NiAs-type CrTe
functional: GGA-PBEsol
cell volume per atom: 20.9 A^3/atom
measured: volume = 21.31 Å³/atom (diffraction)

chalcopyrite LiInS2 (I-42d)
functional: PET-OMat-S (machine-learned potential)
cell volume per atom: 23.3 A^3/atom
measured: LiInS2 (Pna21): volume = 22.43 Å³/atom (diffraction)

W2MoReS8 (#25)
functional: GFN1-xTB (tight binding)
remark: doubtful: it relaxed to a cell whose proportions differ from the given one's by over 8%
cell volume per atom: 17.2 A^3/atom

orthorhombic ZnSb (#61)
functional: GGA-PBEsol
cell volume per atom: 23.8 A^3/atom
measured: volume = 24.41 Å³/atom (diffraction)

PbSnHf2O6 (#123), at 9 GPa
functional: PET-OMAD-S (machine-learned potential)
cell volume per atom: 13.2 A^3/atom

LiNbO3-type MgSiO3
functional: PBEsol+U
cell volume per atom: 8.4 A^3/atom
measured: MgSiO3 (Pbca): volume = 10.39 Å³/atom (diffraction)

nordenskiöldine (CaB2SnO6), at 3 GPa
functional: PET-OMat-S (machine-learned potential)
cell volume per atom: 11.1 A^3/atom
measured: CaB2SnO6 (R-3) at ambient pressure: volume = 10.96 Å³/atom (diffraction)

GeGa4Te7 (P-3m1), -2% uniaxial strain along [1-100]
functional: rev-vdW-DF2
cell volume per atom: 26.8 A^3/atom